Simulation summary

| Formula | Symmetry | System | Functional | Remark | Result | measured |
|---|---|---|---|---|---|---|
| Rh3Co7 | P3m1 | -2% biaxial strain in the (0001) plane | PET-OMat-S (machine-learned potential) | - | strain energy 13.37 meV/atom; ⟨σ_∥⟩ (tension positive) -9.581 GPa | - |
| tetragonal zirconium titanium oxide (ZrTiO4) | I-4m2, #119 | under biaxial strain of +2% in the (001) plane, other dimensions fixed | DFT (PBE) | - | computed band gap 2.08 eV | unstrained ZrTiO4 (alloy, Pbcn): band gap 3.65 eV (diffuse reflectance at room temperature) |
| rock-salt PbTe | - | - | DFT (PBE) | - | V/N 35.4 Å3/atom | volume 33.60 Å³/atom (diffraction) |
| tetragonal intermetallic Ag2CoAl | P4/mmm, #123 | at 2 GPa | EAM (force field) | - | V/N 15.3 Å3/atom | - |
| cubic barium titanium tin oxide (Ba2TiSnO6) | Fm-3m, #225 | - | DFT (PBEsol) | - | mass per unit volume 6.672 g cm⁻³; average distance from each atom to its closest neighbor 2.166 Å; cell parameter a 8.117 Å; average Ba-site bond length (12 nearest neighbors) 2.870 Å | - |
| cubic BaTiO3 | Pm-3m, #221 | +1.5% strain applied along the [111] axis | DFT (PBEsol) | - | V/N 12.6 Å3/atom | unstrained BaTiO3 (Pm-3m): volume 13.61 Å³/atom (diffraction) |
| Pb2TiSnO6 | Pmm2 | - | DFT (PBE) | - | CBM effective mass 0.76 m0 | - |
| rhombohedral magnesium cadmium sulfide (MgCdS2) | R-3m, #166 | at 4 GPa | r²SCAN+D3(BJ) | - | V/N 17.9 Å3/atom | - |
| trigonal barium strontium niobium oxide (Ba2SrNb3O9) | P-3m1, #164 | - | SevenNet-l3i5 (machine-learned potential) | - | lowest zone-centre optic mode frequency (negative when imaginary) 67.30 1/cm | - |
| tetragonal thorium bismuth nitride (Th2BiN2) | I4/mmm, #139 | - | r2SCAN meta-GGA | - | cell parameter a 4.071 Å; unit-cell parameter c 14.14 Å; mass per unit volume 9.936 g cm⁻³; average distance from each atom to its closest neighbor 2.617 Å; shortest Bi–neighbor distance in the first coordination shell 3.739 Å; distance from bismuth to the furthest atom in its first coordination sphere 4.079 Å | a = 4.075, c = 13.62 Å (X-ray diffraction), density 10.3 g/cm³ ((Na0.25Bi0.75)2O2Cl type, X-ray density) |
| InAlPAs | Pmm2 | - | DFT (PBE) | - | cell parameter a 4.105 Å; b lattice parameter 4.134 Å; unit-cell parameter c 5.842 Å; mass per unit volume 4.149 g cm⁻³; average distance from each atom to its closest neighbor 2.476 Å; shortest As–neighbor distance in the first coordination shell 2.485 Å | - |
| fcc Cu | - | ε_biax = +2% in the (001) plane | revPBE | doubtful: the differences between the cells may be largely numerical noise or rounding | N(E) within ~0.2 eV of E_F 0.295 states/eV per atom | - |
| rhombohedral platinum cobalt oxide (PtCoO2) | R-3m, #166 | - | DFT-LDA | doubtful | N(E) within ~0.2 eV of E_F 0.212 states/eV per atom | - |
| WMo3Te8 | Imm2 | +0.75% uniaxial strain along [001] | DFT (PBE) | - | computed band gap 0.74 eV | - |
| NbAg | Pm-3m | - | DFT (PBEsol) | - | E_f 0.52 eV per atom | - |
| rhombohedral yttrium indium aluminum oxide (YIn2AlO6) | R3, #146 | -0.8% strain applied along the [0001] axis | AM05 | - | V/N 12.0 Å3/atom | - |
| Ta3SbS10 | Pmm2 | - | DFT (PBEsol) | - | V/N 25.6 Å3/atom | - |
| rhombohedral Ti2SiN | R-3m, #166 | - | PET-OMat-S (machine-learned potential) | - | lowest zone-centre optic mode frequency (negative when imaginary) 155.1 1/cm | - |
| alpha-Ti | - | - | DFT (PBE) | - | N(E) within ~0.2 eV of E_F 1.043 states/eV per atom; average Fermi velocity 2.801 10⁵ m/s | - |
| trigonal magnesium cadmium zinc oxide (MgCdZn2O4) | P3m1, #156 | - | HSE06@PBE | - | computed band gap 1.84 eV | - |
| orthorhombic niobium titanium silicide (NbTi3Si4) | Pmmm, #47 | - | DFT (PBE) | doubtful: it includes the strain energy of another functional's geometry | E_f -0.48 eV per atom | - |
| ScBi3O6 | R3 | - | DFT-LDA | doubtful | m_h* (harmonic average over directions) 1.438 m0 | - |
| Cs2Ag4Cl4IBr | Pm | -2.4% uniaxial strain along [001] | DFT (PBEsol) | - | distance from silver to the furthest atom in its first coordination sphere 2.914 Å; mean strain normal to the load axis 0.637 % | - |
| GeSi2N4 | Pm | -0.75% biaxial strain in the (100) plane | GFN1-xTB (tight binding) | - | m_h* (harmonic average over directions) 2.021 m0; strain energy 1.240 meV/atom; ⟨σ_∥⟩ (tension positive) -2.257 GPa | - |